DFT results

We ran PW91 on Ga2 N3 Sc1 (P3m1) (remark: doubtful: it includes the strain energy of another functional's geometry) and found that its heat of formation is -0.8 eV per atom.
In experiments on CaTiO3 (monoclinic), the formation enthalpy is -1662 kJ/mol. When tetragonal CaTiO3 (I4/mcm) is calculated with DFT-LDA, the heat of formation is -3.6 eV per atom.
When Al1 As2 N3 (R3) is calculated with DFT-LDA (remark: doubtful: it includes the strain energy of another functional's geometry), the heat of formation is 0.0 eV per atom.
When CePbAl2O6 (R32) is calculated with SevenNet-0 (machine-learned potential), the heat of formation is -2.7 eV per atom.
When Hf1 O4 Zn2 (Fd-3m) is calculated with DFT (PBE), the heat of formation is -2.1 eV per atom.
We ran DFT-LDA on Al2 Ga3 In1 N6 (Cm) and found that its heat of formation is -1.0 eV per atom.
We ran DFT (PBEsol) on O7 Pb3 Zr2 (I4/mmm) and found that its heat of formation is -2.3 eV per atom.
When RuTiCN (P3m1) is calculated with DFT (PBEsol), the heat of formation is -0.5 eV per atom.
We ran DFT-LDA on ordered In0.6Ga0.2Al0.2N (R3m) and found that its heat of formation is -0.7 eV per atom.
When Ga6 N5 P1 (P-6m2) is calculated with PET-OMat-S+D3(BJ) (machine-learned potential), the heat of formation is 0.2 eV per atom.
We ran DFT (PBEsol) on Fe5 Ni2 Pt3 (P4/mmm) and found that its heat of formation is -0.1 eV per atom.
We ran WC on B4 Fe1 Mo4 Ni1 (C2/m) (remark: doubtful: it includes the strain energy of another functional's geometry) and found that its heat of formation is -0.5 eV per atom.
When Co1 Ga5 Sc1 (P4/mmm) is calculated with DFT (PBE), the heat of formation is -0.4 eV per atom.
When LaHfTaO6 (P312) is calculated with DFT (PBE), the heat of formation is -3.3 eV per atom.
When ordered Ba0.5Sr0.5ZrO3 (Fm-3m) is calculated with DFT (PBE), the heat of formation is -3.3 eV per atom.
Measurements on Na2S (Fm-3m) find a formation enthalpy of -365 kJ/mol (298 K, thermochemical tables). We ran r2SCAN meta-GGA on antifluorite Na2S and found that its heat of formation is -1.3 eV per atom.
Experimentally, Sb2O4 (phase not stated) has a formation enthalpy of -907.5 kJ/mol (298 K). We ran TPSS on SbO2 (P42/mnm) (remark: doubtful: it includes the strain energy of another functional's geometry) and found that its heat of formation is -1.2 eV per atom.
We ran DFT-LDA on ordered PtNiSi0.5Ge1.5 (Pm) (remark: doubtful: it includes the strain energy of another functional's geometry) and found that its heat of formation is -0.5 eV per atom.
When Sn2Pb3Ge5 (I-4m2) is calculated with MACE-MPA-0 (machine-learned potential), the heat of formation is 0.2 eV per atom.
When Mg4GeSiO8 (P3m1) is calculated with DFT-LDA, the heat of formation is -2.9 eV per atom.
We ran DFT (PBE) on Si2 Sn1 (Fm-3m) (remark: doubtful: it includes the strain energy of another functional's geometry) and found that its heat of formation is 0.8 eV per atom.
Experimentally, Cr2Al (I4/mmm) has a formation enthalpy of -32.7 kJ/mol (C11). When C11b Cr2Al is calculated with SevenNet-l3i5 (machine-learned potential), the heat of formation is -0.2 eV per atom.
We ran DFT (PBEsol) on La2PdCuSi4 (Amm2) and found that its heat of formation is -0.6 eV per atom.
When Ga2 N1 P1 (R3m) is calculated with PBE+D2 (remark: doubtful: it includes the strain energy of another functional's geometry), the heat of formation is -0.3 eV per atom.